compound  space group  system  functional  remark  result  lab value
Ru2Cu3  I4/mmm  -  hybrid DFT (HSE06)  -  formation energy 0.34 eV atom⁻¹  -
TaV$_{5}$ intermetallic  P-3m1, no. 164  -  DFT-PBEsol  -  density of states within about 0.2 eV of the Fermi energy 1.596 states/eV per atom; isotropic shear modulus μ (Hill approximation) 46.26 GPa; Young's modulus E in the Hill approximation 128.7 GPa; elastic stiffness constant C$_{11}$ 252.0 GPa; elastic stiffness constant C$_{12}$ 167.5 GPa; elastic stiffness constant C$_{13}$ 170.3 GPa  -
Pb4GeSn3  Cmm2  +2.4% uniaxial strain along [001]  hybrid DFT (HSE06)  -  average volume per atom 36.9 Å³/atom  -
CaPdAuGa  R3m  -  r2SCAN+SOC  -  formation energy -0.68 eV atom⁻¹  -
LiYTe2  I41/amd  -  PET-OMat-S (machine-learned potential)  -  K$_{0}$ 34 GPa  -
ordered Ba$_{0.25}$Sr$_{0.5}$Ca$_{0.25}$Te  P2/m, no. 10  (100) in-plane biaxial strain of +0.5%  MGGAC  -  calculated VBM–CBM gap 2.45 eV  -
Mg$_{3}$RhGa$_{2}$ intermetallic  Immm, no. 71  [100] axis strained uniaxially by +1%  DFT-PBEsol  without LO-TO splitting  highest optical phonon frequency at Γ 299 cm-1  -
ordered Cd$_{0.75}$Zn$_{0.25}$O  P-43m, no. 215  -  DFT (r2SCAN)  -  calculated direct gap E$_{g}$,dir 0.201 eV  Cd0.75Zn0.25O (alloy, Fm-3m): optical gap = 2.8 eV
zirconium titanium oxide (Zr$_{3}$TiO)  Pm-3m, no. 221  -  DFT-PBEsol  -  calculated VBM–CBM gap 0.00 eV  -
LiCu2AsS4  I-42m  -  SevenNet-0 (machine-learned potential)  -  isotropic shear modulus μ (Hill approximation) 13.47 GPa; Young's modulus E in the Hill approximation 36.95 GPa; elastic stiffness constant C$_{11}$ 59.19 GPa; elastic stiffness constant C$_{12}$ 41.05 GPa; elastic stiffness constant C$_{13}$ 43.09 GPa; elastic stiffness constant C$_{33}$ 57.86 GPa  -
barium manganese tungsten oxide (BaMnWO$_{6}$)  P312, no. 149  [11-20] axis strained uniaxially by +2%  HSEsol  -  total magnetic moment per atom 0.33 μ_B/atom  -
ZnZr$_{2}$Sn intermetallic  I4/mmm, no. 139  -  r2SCAN+SOC  -  average volume per atom 20.2 Å³/atom  -
C$_{3}$GeSi$_{5}$Sn$_{3}$  Cm, no. 8  (001) in-plane biaxial strain of +1.5%  DFT (r2SCAN)  without LO-TO splitting  highest optical phonon frequency at Γ 711 cm-1  -
BiNb$_{4}$O$_{16}$Sb$_{3}$  P1, no. 1  -  DFT (r2SCAN)  -  formation energy -2.27 eV atom⁻¹  -
tantalum tungsten nitride (Ta$_{2}$W$_{3}$N$_{5}$)  P-6m2, no. 187  -  DFT-PBEsol  without LO-TO splitting  highest optical phonon frequency at Γ 564 cm-1  -
Mn$_{2}$CoGa intermetallic  F-43m, no. 216  (001) in-plane biaxial strain of +3.6%  SevenNet-l3i5 (machine-learned potential)  -  min. optical phonon freq. at Γ (imag. as negative) 21.93 cm-1  -